Simulation summary

| crystal | symmetry | case | method | remark | result | expt. |
|---|---|---|---|---|---|---|
| Tl2GeCl3I3 | R3m | +3% biaxial strain in the (0001) plane | rev-vdW-DF2 | - | ε⊥ (normal to the (0001) plane) -1.705 % | - |
| CdZnO2 | #156 | -1% uniaxial strain along [0001] | DFT (PBEsol) | - | average volume per atom 14 Å^3/atom | - |
| ReFeAs | #189 | at 10 GPa | r2SCAN meta-GGA | - | density of electronic states g(E) within roughly 0.2 eV on either side of the Fermi level 0.523 states/eV per atom; spin polarization near the Fermi level -15.66 %; largest single-site spin moment (m_max) 1.231 Bohr magnetons | - |
| Hf3TaFe8 | #156 | - | DFT (PBE) | - | net magnetic moment μ 1.0 μB per atom | - |
| TaNbW2 | #10 | +2% biaxial strain in the (001) plane | LAK | - | density of electronic states g(E) within roughly 0.2 eV on either side of the Fermi level 0.709 states/eV per atom | - |
| Sn2GeSiO8 | C2 | +0.75% biaxial strain in the (100) plane | HSE06@PBE | - | theoretical E_gap 4.4 eV | - |
| Ag7In3 | #156 | -1.6% uniaxial strain along [0001] | PET-MAD-S 1.6 (machine-learned potential) | - | average volume per atom 19 Å^3/atom | - |
| GeSSe | #156 | - | PBE+D3(BJ) | - | density ρ 4.891 g cm⁻³; average nearest-neighbour interatomic distance 2.495 Å; unit-cell edge length a 3.501 Å; length of lattice vector c 11.75 Å; average of the 6 shortest interatomic distances from the Ge site 2.495 Å | GeSSe (α): density 4 g/cm³ |
| chromium sulfur bromide | #59 | - | B3LYP | - | largest single-site spin moment (m_max) 2.816 Bohr magnetons | ordered moment 3.09 μB (orthorhombic FeOCl-type, for Cr, 1.8 K, neutron powder diffraction) |
| GeSi2 | #119 | - | DFT-LDA | - | formation energy per atom 0.0 eV per atom | - |
| Ag2TaNbO6 | #146 | +3.6% biaxial strain in the (0001) plane | DFT (PBEsol) | - | theoretical E_gap 1.8 eV | - |
| Ge3Si2C | #156 | - | PET-OMat-S (machine-learned potential) | - | average volume per atom 19 Å^3/atom | - |
| PdAuAg2 | #25 | -3% biaxial strain in the (001) plane | r²SCAN+rVV10 | - | theoretical E_gap 0.0 eV | - |
| Au2In | #194 | - | DFT (PBEsol) | - | formation energy per atom -0.1 eV per atom | - |
| Fe3Co | #65 | +1.5% uniaxial strain along [010] | DFT (PBE) | - | average volume per atom 12 Å^3/atom | - |
| rock-salt strontium sulphide | #225 | at 1.5 GPa | DFT-LDA | - | harmonic average of the effective mass of holes over crystal directions 0.495 m_e | - |
| La2WO6 | #121 | +2% biaxial strain in the (001) plane | DFT (PBEsol) | - | unit-cell edge length a 4.341 Å; length of lattice vector c 15.87 Å; density ρ 6.192 g cm⁻³; average nearest-neighbour interatomic distance 2.073 Å; minimum distance from W to its nearest neighbors 1.788 Å; maximum distance from W to its first-shell neighbors 1.788 Å | - |
| Ga5PAs4 | #8 | - | DFT (PBEsol) | - | formation energy per atom -0.3 eV per atom | - |
| Hf2GeSiO8 | #82 | +2% biaxial strain in the (100) plane | MACE-MPA-0 (machine-learned potential) | - | average volume per atom 11 Å^3/atom | - |
| Pd6AlBi | P4/mmm | -1.5% uniaxial strain along [001], other dimensions held | PET-MAD-S 1.6 (machine-learned potential) | - | total energy per atom referenced to zero strain 2.151 meV/atom; longitudinal stress in uniaxial tension (+) or compression (−) -2.944 GPa | - |
| GaTe | - | sheet, -0.5% biaxial strain in its plane | PBE0@PBE | - | E_vac − E_CBM 2.8 eV | - |
| Mo4GaSe8 | #216 | -0.5% biaxial strain in the (111) plane | DFT (PBEsol) | doubtful | density of electronic states g(E) within roughly 0.4 eV on either side of the Fermi level 0.373 states/eV per atom; spin polarization near the Fermi level -20.60 % | - |
| W2AuAl5 | #123 | - | RPBE | doubtful | density of electronic states g(E) within roughly 0.2 eV on either side of the Fermi level 0.201 states/eV per atom | - |
| LaTe3 | - | sheet | DFT-LDA | - | theoretical E_gap 0.0 eV | - |